LaIrSb3 [Pbcm] by r2SCAN -> elastic shear modulus 42 GPa, Young modulus 108 GPa
RaPo [P63/mmc] by r2SCAN -> elastic shear modulus 14 GPa, Young modulus 35 GPa
Ba4SnP4 [P-43n] by r2SCAN+rVV10 -> elastic shear modulus 21 GPa, Young modulus 55 GPa
Zr2Sn [I4/mcm] by r2SCAN -> elastic shear modulus 69 GPa, Young modulus 171 GPa
Nd7Mn9O28 [Pm] by r2SCAN+U -> elastic shear modulus 102 GPa, Young modulus 258 GPa
Ti5Si3B [P63/mcm] by r2SCAN -> elastic shear modulus 121 GPa, Young modulus 291 GPa
Mg3W3Si4O10S6F2 [Cm] by r2SCAN+rVV10 -> elastic shear modulus 40 GPa, Young modulus 101 GPa
GaGe2Si4As [R3m] by r2SCAN -> elastic shear modulus 61 GPa, Young modulus 147 GPa
Pt4SnGe3Te4 [R3] by r2SCAN+rVV10 -> elastic shear modulus 71 GPa, Young modulus 179 GPa
pentatitanium trisilicide (Ti5Si3) [I4/mcm] by r2SCAN -> elastic shear modulus 82 GPa, Young modulus 209 GPa [experiment: Ti5Si3 (Mn5Si3 type, P63/mcm): Young's modulus = 225 GPa; Ti5Si3 (P63/mcm): shear modulus = 96 GPa (single crystal, Hill average of elastic constants measured by resonance)]
Sr8Au3Si12 [Cmm2] by r2SCAN -> elastic shear modulus 44 GPa, Young modulus 106 GPa
CaYAlSi2 [Pnma] by r2SCAN -> elastic shear modulus 60 GPa, Young modulus 144 GPa